At the r2SCAN level, Pt3Rh [I4/mmm, no. 139] shows a V/N of 15.0 Å³/atom.
At the r2SCAN level, Ni4HfP2 [P42/mnm, no. 136] shows a V/N of 11.9 Å³/atom.
At the r2SCAN+U level, FeZrF6 [P-1] shows a V/N of 15.5 Å³/atom.
At the r2SCAN level, TaAlSr4O8 [Cmmm, no. 65] shows a V/N of 13.5 Å³/atom.
In the lab, VSn2 (Fddd) shows a volume of 20.24 Å³/atom (diffraction). According to r2SCAN+rVV10, VSn2 [Fddd] (no spin) has a V/N of 19.9 Å³/atom.
At the r2SCAN+rVV10 level, Ho2CaTe2Se2 [P2/m, no. 10] shows a V/N of 30.1 Å³/atom.
According to PBEsol, Ga16CdPb7Te16Se16 [C2, no. 5] has a V/N of 28.4 Å³/atom.
At the r2SCAN+D4 level, Sb2OSe2 [C2/m, no. 12] shows a V/N of 24.1 Å³/atom.
At the r2SCAN level, YGeO [P4/nmm, no. 129] shows a V/N of 18.3 Å³/atom.
When In4Cu3Sr8N5 (Immm) is measured, the volume is 22.43 Å³/atom (diffraction). According to r2SCAN+rVV10, In4Cu3Sr8N5 [Immm, no. 71] has a V/N of 22.1 Å³/atom.
At the r2SCAN level, Nb8SnTi7La8Ba12O60 [P3m1, no. 156] shows a V/N of 13.5 Å³/atom.
At the HSE06+D3 level, PbBaI4 [C2/m, no. 12] shows a V/N of 44.2 Å³/atom.
According to rev-vdW-DF2, ScCl [R-3m, no. 166] has a V/N of 22.9 Å³/atom.
According to r2SCAN0, Sn8AgSr7F48 [I4/mmm, no. 139] has a V/N of 20.3 Å³/atom.
At the r2SCAN+rVV10 level, Bi12Au4Cs [Im-3, no. 204] shows a V/N of 31.0 Å³/atom.
According to r2SCAN, Bi3Ba5O [I4/mcm, no. 140] has a V/N of 39.3 Å³/atom.
According to r2SCAN, Ni3Sr [R-3m, no. 166] has a V/N of 15.4 Å³/atom.
According to r2SCAN, ordered Mg0.75Cd0.25O [Pmn21, no. 31] has a V/N of 12.8 Å³/atom.
In experiments on Cu2CdSnSe4 (I-42m), the volume is 24.26 Å³/atom (diffraction). At the PBEsol level, stannite Cu2CdSnSe4 [I-42m] shows a V/N of 24.0 Å³/atom.
At the r2SCAN+rVV10 level, HfGe2O6 [C2/c, no. 15] shows a V/N of 13.8 Å³/atom.
According to r2SCAN+U, WMgF6 [R-3, no. 148] has a V/N of 13.4 Å³/atom.
At the r2SCAN level, Pd32RhFe31 [I4/mmm, no. 139] shows a V/N of 13.7 Å³/atom.
According to r2SCAN+rVV10, Sn8FeHg7Ag16Se32 [Cm, no. 8] has a V/N of 27.4 Å³/atom.
Measurements on Al2O3 (R-3c) find a volume of 8.47 Å³/atom (300 K, diffraction). At the r2SCAN level, sapphire (Al2O3) shows a V/N of 8.5 Å³/atom.
According to r2SCAN, Mg12Ca [I4/mmm, no. 139] has a V/N of 24.3 Å³/atom.
According to r2SCAN+rVV10, InGa2AlO6 [C2/m] has a V/N of 10.9 Å³/atom.
In the lab, TiBaSi3O9 (P-6c2) shows a volume of 13.31 Å³/atom (diffraction). At the r2SCAN level, TiBaSi3O9 [P-6c2, no. 188] shows a V/N of 13.4 Å³/atom.
At the r2SCANh level, ordered ZnTe0.8S0.2 [Imm2, no. 44] shows a V/N of 26.6 Å³/atom.
At the r2SCAN+rVV10 level, Tl2Ca3Br8 [C2/m] shows a V/N of 36.1 Å³/atom.
At the HSE06 level, K2LiAlP2 [Ibam] shows a V/N of 23.0 Å³/atom.
In the lab, NbZnLiO4 (P4322) shows a volume of 11.07 Å³/atom (293 K, diffraction). At the HSE06 level, tetragonal spinel NbZnLiO4 shows a V/N of 11.1 Å³/atom.
Experiment gives CsDy(C2O4)(SO4)·H2O (P21/c) a volume of 13.48 Å³/atom (273 K, diffraction). At the r2SCAN level, CsDy(C2O4)(SO4)·H2O [P21/c, no. 14] shows a V/N of 13.4 Å³/atom.